{"compound": "orthorhombic Sb2Se3", "space_group": "Pnma", "method": "HSE06+D3", "cell length a [Å]": 12.09, "lattice parameter b [Å]": 3.960, "c-axis lattice parameter [Å]": 11.60, "ρ [g/cm^3]": 5.748, "⟨d_NN⟩ [Å]": 2.620, "shortest center-to-vertex distance in the Se coordination polyhedron [Å]": 2.579, "expt.": "a = 11.741, b = 3.962, c = 11.585 Å (orthorhombic, 40 K, Pnma setting, powder XRD, on the paper's own axes), density 5.81 g/cm³ (orthorhombic, 298 K)"}
{"compound": "Pb4HgS4Te", "space_group": "I4/m, tetragonal", "method": "DFT-r2SCAN", "cell length a [Å]": 9.581, "c-axis lattice parameter [Å]": 5.933, "ρ [g/cm^3]": 7.838, "⟨d_NN⟩ [Å]": 2.903}
{"compound": "ScIrCoGe", "space_group": "F-43m, cubic", "method": "DFT-r2SCAN", "cell length a [Å]": 6.135, "ρ [g/cm^3]": 10.61, "⟨d_NN⟩ [Å]": 2.657, "shortest center-to-vertex distance in the Ge coordination polyhedron [Å]": 2.657, "longest Ge–X distance (X = first-shell neighbor) [Å]": 2.657}
{"compound": "GaBN2", "space_group": "Aem2, orthorhombic", "method": "r2SCAN+rVV10", "cell length a [Å]": 5.811, "lattice parameter b [Å]": 6.116, "c-axis lattice parameter [Å]": 4.792, "ρ [g/cm^3]": 4.233, "⟨d_NN⟩ [Å]": 1.552}
{"compound": "TiCu2Al", "space_group": "P4/mmm, tetragonal", "method": "DFT-r2SCAN", "cell length a [Å]": 2.858, "c-axis lattice parameter [Å]": 6.633, "ρ [g/cm^3]": 6.191, "⟨d_NN⟩ [Å]": 2.573}
{"compound": "Gd3TiO", "space_group": "P-4m2, tetragonal", "method": "DFT-PBEsol", "remark": "doubtful", "cell length a [Å]": 4.758, "c-axis lattice parameter [Å]": 4.728, "ρ [g/cm^3]": 8.310, "⟨d_NN⟩ [Å]": 2.567}
{"compound": "ReSnTeS2Se", "space_group": "Cm", "method": "DFT-r2SCAN", "cell length a [Å]": 12.49, "lattice parameter b [Å]": 7.060, "c-axis lattice parameter [Å]": 9.135, "ρ [g/cm^3]": 6.419, "⟨d_NN⟩ [Å]": 2.482, "conventional unit-cell parameter β [°]": 132.3}
{"compound": "FeCu3C6N6", "space_group": "P-31m, trigonal", "method": "DFT-PBEsol", "remark": "doubtful", "cell length a [Å]": 6.533, "c-axis lattice parameter [Å]": 6.955}
{"compound": "V2Mo2Se3Te5", "space_group": "Cm, monoclinic", "system": "pressurized to 8 GPa", "method": "r2SCAN+rVV10", "cell length a [Å]": 25.72, "lattice parameter b [Å]": 3.370, "c-axis lattice parameter [Å]": 5.866, "ρ [g/cm^3]": 7.839, "⟨d_NN⟩ [Å]": 2.530, "⟨d_NN⟩ (V site, 6-fold coordination) [Å]": 2.572}
{"compound": "GaAl3P2Sb2", "space_group": "Cm", "system": "+3% biaxial strain in the (001) plane", "method": "DFT-HSE06", "cell length a [Å]": 14.10, "lattice parameter b [Å]": 4.228, "c-axis lattice parameter [Å]": 6.984, "ρ [g/cm^3]": 3.712, "⟨d_NN⟩ [Å]": 2.476, "shortest center-to-vertex distance in the Sb coordination polyhedron [Å]": 2.602}
{"compound": "Au4B", "space_group": "R-3m, rhombohedral", "system": "-0.8% biaxial strain parallel to (0001)", "method": "DFT-r2SCAN", "cell length a [Å]": 6.020, "ρ [g/cm^3]": 16.35, "⟨d_NN⟩ [Å]": 2.350, "shortest center-to-vertex distance in the B coordination polyhedron [Å]": 2.214, "longest B–X distance (X = first-shell neighbor) [Å]": 2.238, "lattice strain Δd/d_0 of the (0001) planes [%]": 1.041}
{"compound": "TiRuBi2O8", "space_group": "Amm2, orthorhombic", "method": "DFT-r2SCAN", "cell length a [Å]": 5.535, "lattice parameter b [Å]": 3.824, "c-axis lattice parameter [Å]": 14.79, "ρ [g/cm^3]": 7.371, "⟨d_NN⟩ [Å]": 1.982}
{"compound": "O2BrF", "space_group": "Cc, monoclinic", "method": "HSE06+D3", "cell length a [Å]": 9.218, "lattice parameter b [Å]": 5.263, "c-axis lattice parameter [Å]": 6.493, "ρ [g/cm^3]": 3.136, "⟨d_NN⟩ [Å]": 1.648, "conventional unit-cell parameter β [°]": 118.3}
{"compound": "PdCo2Pt5Ni2", "space_group": "P2/m, monoclinic", "method": "DFT-r2SCAN", "cell length a [Å]": 4.610, "lattice parameter b [Å]": 2.707, "c-axis lattice parameter [Å]": 11.03, "ρ [g/cm^3]": 16.00, "⟨d_NN⟩ [Å]": 2.624, "conventional unit-cell parameter β [°]": 96.67}
{"compound": "C18H8N4O2", "space_group": "C2/m, monoclinic", "system": "pressurized to 1 GPa", "method": "r2SCAN+D3(BJ)", "cell length a [Å]": 10.20, "lattice parameter b [Å]": 15.82, "c-axis lattice parameter [Å]": 3.608, "ρ [g/cm^3]": 1.784, "⟨d_NN⟩ [Å]": 1.200, "shortest center-to-vertex distance in the H coordination polyhedron [Å]": 1.082, "expt.": "C18H8N4O2 (C2/m): a = 10.591, b = 16.035, c = 3.802 Å (296 K, X-ray diffraction, on the paper's own axes)"}
{"compound": "TiMnRh2", "space_group": "Pmmm, orthorhombic", "method": "DFT-PBEsol", "cell length a [Å]": 3.462, "lattice parameter b [Å]": 3.984, "c-axis lattice parameter [Å]": 4.002, "ρ [g/cm^3]": 9.285, "⟨d_NN⟩ [Å]": 2.639}
{"compound": "Be2Cl3I", "space_group": "Cm, monoclinic", "method": "HSE06+D3", "cell length a [Å]": 12.08, "lattice parameter b [Å]": 5.370, "c-axis lattice parameter [Å]": 5.731, "ρ [g/cm^3]": 2.477, "⟨d_NN⟩ [Å]": 2.085, "conventional unit-cell parameter β [°]": 115.0}
{"compound": "InScGe2O7", "space_group": "C2", "system": "C2 order with 100% unlike pairs", "method": "DFT-r2SCAN", "cell length a [Å]": 6.664, "lattice parameter b [Å]": 8.774, "c-axis lattice parameter [Å]": 4.935, "ρ [g/cm^3]": 4.920, "⟨d_NN⟩ [Å]": 1.814}
{"compound": "Au4Ga3Bi3", "space_group": "P3m1", "system": "+0.5% biaxial strain in the (0001) plane", "method": "DFT-r2SCAN", "cell length a [Å]": 4.476, "c-axis lattice parameter [Å]": 13.59, "ρ [g/cm^3]": 11.44, "⟨d_NN⟩ [Å]": 2.735, "shortest center-to-vertex distance in the Bi coordination polyhedron [Å]": 2.857, "longest Bi–X distance (X = first-shell neighbor) [Å]": 3.034}
{"compound": "C10H16N2O2", "space_group": "P-1, triclinic", "system": "pressurized to 0.5 GPa", "method": "r2SCAN+D3(BJ)", "cell length a [Å]": 5.420, "lattice parameter b [Å]": 6.697, "c-axis lattice parameter [Å]": 6.986, "ρ [g/cm^3]": 1.414, "⟨d_NN⟩ [Å]": 1.089, "shortest center-to-vertex distance in the C coordination polyhedron [Å]": 1.082, "expt.": "C10H16N2O2 (P-1): a = 5.706, b = 6.76, c = 7.077 Å (single crystal, 150 K, single-crystal X-ray diffraction, on the paper's own axes)"}
{"compound": "auric chloride", "space_group": "P2_1/c, monoclinic", "system": "pressurized to 0.5 GPa", "method": "r2SCAN+D3(BJ)", "cell length a [Å]": 6.368, "lattice parameter b [Å]": 10.89, "c-axis lattice parameter [Å]": 6.216, "ρ [g/cm^3]": 5.036, "⟨d_NN⟩ [Å]": 2.283, "shortest center-to-vertex distance in the Cl coordination polyhedron [Å]": 2.258, "expt.": "AuCl3 (P21/c): a = 6.57, b = 11.04, c = 6.44 Å (X-ray cell quoted from Acta Cryst. 11, on the paper's own axes); AuCl3 (monoclinic, P21/c) at ambient pressure: density 4.7 g/cm³ (298 K)"}
{"compound": "AgCuHgGeSe4", "space_group": "Ama2, orthorhombic", "system": "+2.4% uniaxial strain parallel to [100]", "method": "DFT-r2SCAN", "cell length a [Å]": 8.852, "lattice parameter b [Å]": 8.261, "c-axis lattice parameter [Å]": 11.01, "ρ [g/cm^3]": 6.272, "⟨d_NN⟩ [Å]": 2.448, "shortest center-to-vertex distance in the Hg coordination polyhedron [Å]": 2.581}
{"compound": "NbSn3S2Se6", "space_group": "P3m1, trigonal", "method": "r2SCAN+rVV10", "cell length a [Å]": 3.716, "c-axis lattice parameter [Å]": 24.63, "ρ [g/cm^3]": 5.564, "⟨d_NN⟩ [Å]": 2.642}
{"compound": "Au2SnSb", "space_group": "P4/mmm", "system": "+1.6% uniaxial strain along [110]", "method": "DFT-r2SCAN", "cell length a [Å]": 4.057, "c-axis lattice parameter [Å]": 5.675, "ρ [g/cm^3]": 11.28, "⟨d_NN⟩ [Å]": 2.837, "shortest center-to-vertex distance in the Sn coordination polyhedron [Å]": 2.837, "longest Sn–X distance (X = first-shell neighbor) [Å]": 2.894}
{"compound": "NbVF6", "space_group": "I4/mmm, tetragonal", "method": "DFT-PBEsol", "cell length a [Å]": 5.647, "c-axis lattice parameter [Å]": 7.928, "ρ [g/cm^3]": 3.387, "⟨d_NN⟩ [Å]": 1.988, "shortest center-to-vertex distance in the Nb coordination polyhedron [Å]": 1.977, "longest Nb–X distance (X = first-shell neighbor) [Å]": 1.996}
{"compound": "Ba2PdO2F2", "space_group": "I4/mmm", "method": "DFT-r2SCAN", "cell length a [Å]": 4.158, "c-axis lattice parameter [Å]": 14.02, "ρ [g/cm^3]": 6.181, "⟨d_NN⟩ [Å]": 2.395, "expt.": "a = 4.14, c = 14.046 Å (diffraction)"}
{"compound": "Mo4SSe3Te4", "space_group": "Cm, monoclinic", "system": "pressurized to 2 GPa", "method": "r2SCAN+rVV10", "cell length a [Å]": 27.25, "lattice parameter b [Å]": 3.383, "c-axis lattice parameter [Å]": 5.853, "ρ [g/cm^3]": 7.329, "⟨d_NN⟩ [Å]": 2.556, "shortest center-to-vertex distance in the S coordination polyhedron [Å]": 2.398}
{"compound": "Sc2Rh4TlAl", "space_group": "P4/mmm, tetragonal", "method": "DFT-r2SCAN", "cell length a [Å]": 4.438, "c-axis lattice parameter [Å]": 6.413, "ρ [g/cm^3]": 9.637, "⟨d_NN⟩ [Å]": 2.708}
{"compound": "NbMoAs4", "space_group": "P2/m, monoclinic", "method": "DFT-r2SCAN", "cell length a [Å]": 7.785, "lattice parameter b [Å]": 3.376, "c-axis lattice parameter [Å]": 8.667, "ρ [g/cm^3]": 7.685, "⟨d_NN⟩ [Å]": 2.581, "conventional unit-cell parameter β [°]": 112.0}
{"compound": "chalcopyrite silver indium disulfide", "space_group": "I-42d, tetragonal", "system": "+2.25% biaxial strain parallel to (001)", "method": "DFT-HSE06", "cell length a [Å]": 6.044, "c-axis lattice parameter [Å]": 10.98, "ρ [g/cm^3]": 4.751, "⟨d_NN⟩ [Å]": 2.510, "shortest center-to-vertex distance in the S coordination polyhedron [Å]": 2.480, "longest S–X distance (X = first-shell neighbor) [Å]": 2.601, "expt.": "unstrained AgInS2 (chalcopyrite, I-42d): a = 5.87 Å, density 4.97 g/cm³"}
{"compound": "TiMo3Se6Te2", "space_group": "Imm2", "system": "+1.5% biaxial strain in the (010) plane", "method": "r2SCAN+D3(BJ)", "cell length a [Å]": 3.442, "lattice parameter b [Å]": 26.04, "c-axis lattice parameter [Å]": 6.006, "ρ [g/cm^3]": 6.567, "⟨d_NN⟩ [Å]": 2.573, "shortest center-to-vertex distance in the Ti coordination polyhedron [Å]": 2.550}
{"compound": "Hf2Ti2SnS10", "space_group": "C2/m, monoclinic", "system": "+2.4% biaxial strain parallel to (100)", "method": "r2SCAN+D3(BJ)", "cell length a [Å]": 21.56, "lattice parameter b [Å]": 3.632, "c-axis lattice parameter [Å]": 8.674, "ρ [g/cm^3]": 4.503, "⟨d_NN⟩ [Å]": 2.468, "shortest center-to-vertex distance in the Ti coordination polyhedron [Å]": 2.387}